Simulation summary

CuAu-ordered AlCuSe2; DFT-r2SCAN; second-order elastic constant C33 99.02 GPa; second-order elastic constant C44 41.77 GPa; VRH Poisson's ratio 0.309; polycrystalline longitudinal sound velocity 4.907 km/s; isotropic aggregate VS 2.580 km/s; elastic Debye temperature θD 308.6 K
Be2HgSnTe4 in P3m1; DFT (LDA) (remark: doubtful: it includes the strain energy of another functional's geometry); ΔEf -0.11 eV per atom
Sn6Se2Te3S in C2; PET-MAD-S 1.6 (machine-learned potential) (remark: doubtful: the cell and its end members may not have kept one structure); mixing enthalpy with respect to Immm Sn3SeTe2 and Immm Sn3SeS2 7.130 meV per atom
Cu2TlCsBr3Cl in P1; SOGGA (remark: doubtful: it includes the strain energy of another functional's geometry); ΔEf -0.83 eV per atom
Nb2Cu4TlKS8 in Pm; PBE0; mean atomic volume 24.6 Å^3/atom
ZnGeAs2 in I-42d, at the lattice parameters of ZnGeP2; DFT-PBEsol (remark: without LO-TO splitting); ω_max(Γ) 317 cm^-1; vs experimental value: unstrained ZnGeAs2 (I-42d): highest zone-centre phonon = 276 cm⁻¹ (room-temperature micro-Raman)
InPtZr in F-43m; DFT-HSE06 (remark: doubtful: it includes the strain energy of another functional's geometry); ΔEf -0.87 eV per atom
Zr4AlC2As in P-6m2; DFT-PBEsol; compression modulus 145 GPa
Al2NP in Pmc21, -4.5% uniaxial strain along [010], other dimensions held; B3LYP; calculated bandgap 2.24 eV
Zn2CdMgO4 in Cmmm, +1.5% shear deformation between [010] and [001]; N12 (remark: without LO-TO splitting); ω_max(Γ) 549 cm^-1
CuNi in P-6m2; CHGNet 0.3.0 (machine-learned potential); mean atomic volume 11.2 Å^3/atom
Ga2In2N3Sb in R3m; DFT-r2SCAN; lowest Γ-point phonon frequency excluding acoustic modes (imaginary reported as negative) 43.43 cm^-1